DFT results

We ran DFT (r2SCAN) on VNi5Cu2 [#139] (+1.2% equibiaxial strain in (001)) and found that its volume is 11 Å³/atom. We ran DFT (r2SCAN) on Al4NAs3 [Amm2] (at 2 GPa) and found that its volume is 19 Å³/atom. When BeCuGaSe3 [#1] (ordered Cm structure with 71% unlike-atom pairs) is calculated with DFT (PBEsol) (remark: doubtful: it relaxed to a cell whose proportions differ from the given one's by over 8%), the volume is 20 Å³/atom. When CuFeS2 [I-4] is calculated with DFT (PBEsol), the volume is 17 Å³/atom. When CuFeS2 (I-42d) is measured, the volume is 18.22 Å³/atom (diffraction). We ran DFT (PBEsol) on Au7Pt2 [#162] and found that its volume is 17 Å³/atom. When V2Au [#12] (-0.5% equibiaxial strain in (100)) is calculated with DFT (r2SCAN), the volume is 15 Å³/atom. When Cd5Hg3Se6Te2 [#160] is calculated with PET-MAD-S 1.6 (machine-learned potential), the volume is 31 Å³/atom. When Ca2TaO4 [#139] is calculated with DFT (PBEsol), the volume is 13 Å³/atom. We ran rVV10 on MnCoO4 [P21] (remark: doubtful) and found that its volume is 10 Å³/atom. We ran r²SCAN+D3(BJ) on C8H10Sb2 [#14] and found that its volume is 10 Å³/atom. We ran DFT (PBEsol) on V4Mo3Ru2 [#164] (external pressure of 4 GPa) and found that its volume is 14 Å³/atom. We ran DFT (PBEsol) on Mg2Pt4AlGa3 [#42] and found that its volume is 17 Å³/atom.